DFT results

We ran LDA on BiVC₂ [P6₃mc, #186] and found that its V/N is 16.6 Å³/atom. We ran r²SCAN on fcc copper and found that its V/N is 11.5 Å³/atom. When Cu (Fm-3m) is measured, the volume is 11.81 Å³/atom (diffraction). We ran PBEsol on HfTi3O8 [C222] (-3% biaxial strain in the (001) plane) and found that its V/N is 11.6 Å³/atom. When Co₃ZnSi₅ [P3m1, #156] (under biaxial strain of +3.6% in the (0001) plane) is calculated with GFN1-xTB (tight binding), the V/N is 14.5 Å³/atom. We ran PBEsol+D3(BJ) on Sr₃AsSb [Pm3̄m, #221] (1.5 GPa) and found that its V/N is 35.3 Å³/atom. When TiIn₃O₆ [R3, #146] (ε_[112̄0] = +2.4%, uniaxial) is calculated with PBEsol, the V/N is 12.3 Å³/atom. We ran LDA on La3Sn [Pm-3m] and found that its V/N is 30.3 Å³/atom. In the lab, it shows a volume of 33.65 Å³/atom (diffraction). When MoSi4C5 [P3m1] (+1.6% uniaxial strain along [11-20]) is calculated with PBEsol, the V/N is 10.9 Å³/atom. When NdLa [R3̄m, #166] (under biaxial strain of -0.75% in the (0001) plane) is calculated with PBE, the V/N is 35.1 Å³/atom. When Cs2Cr2Sb2O7 [C2/m] is calculated with PBE+U, the V/N is 22.1 Å³/atom. We ran SevenNet-0 (machine-learned potential) on GeHfO4 [Cmmm] and found that its V/N is 11.2 Å³/atom. In the lab, GeHfO4 (I41/a) shows a volume of 10.34 Å³/atom (diffraction). When B2 NiGa is calculated with PBE, the V/N is 12.4 Å³/atom. In experiments on NiGa (Pm-3m), the volume is 12.02 Å³/atom (diffraction). We ran PBE on Ga2PSb [R3m] and found that its V/N is 25.3 Å³/atom. We ran PBEsol on KBiHf₂O₆ [Amm2, #38] (under biaxial strain of +1.5% in the (100) plane) and found that its V/N is 14.2 Å³/atom. When GeBi₃SbS₇ [P3m1, #156] is calculated with rev-vdW-DF2, the V/N is 24.7 Å³/atom. We ran PBE on NaAgSn [P63/mmc] and found that its V/N is 23.0 Å³/atom. When SnAl2 [Immm] (+0.8% biaxial strain in the (010) plane) is calculated with PBE, the V/N is 21.0 Å³/atom. We ran PET-OMAD-S (machine-learned potential) on Ba2ZnTeO6 [Fm-3m] (-2% biaxial strain in the (001) plane) and found that its V/N is 13.4 Å³/atom. When RuCoNiGe₆ [P3m1, #156] is calculated with PBE, the V/N is 16.1 Å³/atom. When rhombohedral BaTiO3 [R3m] (-1% biaxial strain in the (0001) plane) is calculated with PET-OMat-S (machine-learned potential), the V/N is 13.3 Å³/atom. In experiments on unstrained BaTiO3 (R3m), the volume is 12.85 Å³/atom (diffraction). When C49 titanium disilicide is calculated with PBEsol, the V/N is 13.9 Å³/atom. In experiments on TiSi2 (Fddd), the volume is 14.14 Å³/atom (diffraction). When WS₃ (tungsten trisulphide) [Pm3̄m, #221] (under biaxial strain of +2.4% in the (111) plane) is calculated with GFN1-xTB (tight binding), the V/N is 25.8 Å³/atom. We ran Tersoff (force field) on Ge7Si3 [R3m] (+1.6% biaxial strain in the (10-10) plane) and found that its V/N is 22.3 Å³/atom. We ran SevenNet-0 (machine-learned potential) on GaAlAsSb [Pmm2, #25] and found that its V/N is 26.7 Å³/atom.